Computed values

* WC-type niobium(III) nitride: DFT-PBEsol V/N 11 Å3/atom; vs expt.: volume = 10.44 Å³/atom (diffraction)
* magnesium silicofluoride (space group R-3): RPA@r²SCAN ΔHf -3.5 eV per atom
* Hf2S6Zr (space group Cm), +1% uniaxial strain along [100]: DFT (r2SCAN) frequency of the lowest Γ-point optical mode (negative values denote imaginary frequencies) 60.62 cm^-1, average high-frequency dielectric constant 8.663, polarization-averaged long-wavelength refractive index 2.943
* F2KO2 (space group C2/m): PBEsol+D3(BJ) calculated electronic band gap 0.0 eV
* In5P2Bi3 (space group I-4m2): DFT (LDA) DOS within ~0.2 eV of EF 0.075 states/eV per atom
* In3Mg3Ni2Zn (space group P-62m): MACE-MPA-0 (machine-learned potential) C44 29.27 GPa, Hill-averaged Poisson ratio 0.324, longitudinal sound velocity vl (polycrystalline) 4.000 km/s, vt (polycrystal) 2.042 km/s, elastic Debye temperature θD 259.3 K
* Pd5Sr (space group P6/mmm): PET-OMAD-S (machine-learned potential) V/N 18 Å3/atom; vs expt.: volume = 18.66 Å³/atom (diffraction)
* AuInTi (space group F-43m), +2% biaxial strain in the (001) plane: WC calculated electronic band gap 0.3 eV
* Br3Cs2FH2 (space group Fmm2): DFT (r2SCAN) V/N 32 Å3/atom
* BaGa2Sn2Sr (space group P4mm), on the lattice of BaSrGa2Al2: DFT-PBEsol product of resistivity and electron mean free path along the c direction 35.11 10⁻¹⁶ Ω m²
* As8Ca3Ga4Sr3 (space group C2): PET-MAD-S 1.6 (machine-learned potential) vt (polycrystal) 2.445 km/s, elastic Debye temperature θD 274.2 K
* SrMg4S3O2 (space group Cm): DFT (LDA) direction-averaged hole mass mh (harmonic mean) 0.765 m_e
* tellurium(VI) oxide (space group R-3c), -0.8% uniaxial strain along [0001]: r²SCAN+D3(BJ) V/N 11 Å3/atom; vs expt.: unstrained TeO3 (R-3c): volume = 11.35 Å³/atom (diffraction)
* Cl4I2K2Te (space group I4/m): r²SCAN-L direction-averaged hole mass mh (harmonic mean) 1.377 m_e
* Cs2F5KOZr (space group I4mm): hybrid DFT (HSE06) unit-cell parameter a 6.609 Å, cell parameter along the c axis 9.427 Å, mass per unit volume 4.091 g cm⁻³, nearest-neighbor distance averaged over all atoms 2.331 Å
* AlGa2N3 (space group P3m1), +1.5% uniaxial strain along [0001]: DFT (r2SCAN) (remark: without LO-TO splitting) highest Γ-point phonon frequency 750 cm^-1
* AlCoIrZr (space group F-43m): PET-OMat-S (machine-learned potential) bulk elastic modulus 181 GPa
* Cs2KNb3O9 (space group P3m1): DFT-PBEsol average high-frequency dielectric constant 5.175, polarization-averaged long-wavelength refractive index 2.275, ne − no -0.164
* RuPt (space group P4/mmm), +2.25% shear strain between [100] and [001]: vdW-DF-cx DOS within ~0.2 eV of EF 1.404 states/eV per atom, mean Fermi velocity ⟨vF⟩ 4.831 10⁵ m/s, elastic strain energy 4.847 meV/atom, tangential stress 4.767 GPa
* AlCu2Sc3 (space group P4/mmm): PET-OMAD-S (machine-learned potential) V/N 17 Å3/atom
* NbAuAl2 (space group P4/mmm): MS0 ΔHf -0.4 eV per atom
* Hf2O6PbSr (space group Imm2): DFT-PBEsol bulk elastic modulus 166 GPa
* KNi2Se2 (space group I4/mmm), at 12 GPa: SevenNet-l3i5 (machine-learned potential) V/N 16 Å3/atom; vs expt.: KNi2Se2 (I4/mmm) at ambient pressure: volume = 20.49 Å³/atom (diffraction)
* AuWZr2 (space group Fm-3m): MS-B86bl DOS within ~0.2 eV of EF 0.768 states/eV per atom, mean Fermi velocity ⟨vF⟩ 4.094 10⁵ m/s